When Zn8Se5Te3 (space group P3m1) is calculated with r²SCAN+D3(BJ), the calculated smallest direct gap is 0.973 eV.
When GaAl3Sb3As (space group Pmm2) is calculated with LDA, the calculated smallest direct gap is 0.484 eV.
When stannite HgCu2GeS4 is calculated with LDA (remark: doubtful: the gap is so narrow that the bands may be crossed or inverted), the calculated smallest direct gap is 0.072 eV. As measured, HgCu2GeS4 (high-temperature orthorhombic, Pmn21) has a band gap of 1.6 eV.
We ran DD-RSH-CAM on KCaBiI6 (space group P312) (+1.6% biaxial strain in the (0001) plane, other dimensions held) and found that its calculated smallest direct gap is 4.615 eV.
We ran M06-2X on SnSrF6 (space group R-3) (lattice parameters set to BaSnF6 values) and found that its calculated smallest direct gap is 10.92 eV.
When SiZr2TiO8 (space group Cmm2) is calculated with vdW-DF-cx, the calculated smallest direct gap is 2.190 eV.
When Mg2Cd2S3Se (space group R3m) is calculated with r²SCAN, the calculated smallest direct gap is 2.224 eV.
We ran LDA on Al3GaN4 (space group P-43m) (biaxial ε_∥ = -0.75%, (001) plane) and found that its calculated smallest direct gap is 3.339 eV. Measurements on Al0.75Ga0.25N (alloy, wurtzite, P63mc) find a band gap of 5.25 eV (film, 300 K, deep-UV photoluminescence).